First-principles data

Ti4InN2S (space group P-6m2) by HSE06 hybrid DFT -> density of states within about 0.2 eV of the Fermi level 0.388 states/eV per atom, shear modulus (Hill average) 110.1 GPa, Young's modulus (Hill average) 268.7 GPa, elastic constant C11 285.5 GPa, elastic constant C12 51.06 GPa, elastic constant C13 118.2 GPa
LaAgGa2Al (space group I-4m2) by HSE06 hybrid DFT -> density of states within about 0.2 eV of the Fermi level 0.200 states/eV per atom
Al$_{4}$Co$_{2}$RhRu (space group I4/mmm), ε$_{biax}$ = +0.75% in the (001) plane by optB88-vdW -> density of states within about 0.2 eV of the Fermi level 0.291 states/eV per atom
Ni7Ag (space group Fmm2) by r2SCAN meta-GGA -> density of states within about 0.2 eV of the Fermi level 1.338 states/eV per atom, spin polarisation near the Fermi level -77.99 %, largest spin moment on one atom 0.718 μB
W$_{6}$VTa (space group Cmmm) by TM (remark: doubtful) -> density of states within about 0.2 eV of the Fermi level 0.324 states/eV per atom
HfNb3C3Si (space group R3m) by DFT (PBEsol) -> density of states within about 0.2 eV of the Fermi level 0.456 states/eV per atom
Ti$_{3}$S$_{3}$SeTe$_{2}$ (space group Cm), constrained to the Mo$_{3}$S$_{3}$SeTe$_{2}$ lattice by TM -> density of states within about 0.2 eV of the Fermi level 0.509 states/eV per atom
Ga$_{2}$U (space group P6/mmm) by DFT (PBEsol) (remark: doubtful: the cell's symmetry or starting geometry may have kept it from a lower structure) -> density of states within about 0.2 eV of the Fermi level 1.404 states/eV per atom, mean Fermi velocity 2.423 10⁵ m/s, spin polarisation near the Fermi level 25.21 %, largest spin moment on one atom 1.720 μB [experiment: ordered moment 3 μB (for U, give or take 0.2, by neutron diffraction, on a powder)]
Ti2ZrC (space group P63/mmc), on the lattice of Ti2AlC by r2SCAN meta-GGA -> density of states within about 0.2 eV of the Fermi level 0.570 states/eV per atom
Nb$_{3}$TiCN$_{3}$ (space group P3m1), -3.6% [11$\bar{2}$0] uniaxial strain by MS2 -> density of states within about 0.2 eV of the Fermi level 0.384 states/eV per atom
Mo2SnS6 (space group P-3m1), on the lattice of Zr2SnS6 by rev-vdW-DF2 -> density of states within about 0.2 eV of the Fermi level 0.635 states/eV per atom
Al$_{5}$Ni$_{4}$Ta (space group P4/mmm), ε$_{biax}$ = +0.5% in the (001) plane by HSE06 hybrid DFT -> density of states within about 0.2 eV of the Fermi level 0.232 states/eV per atom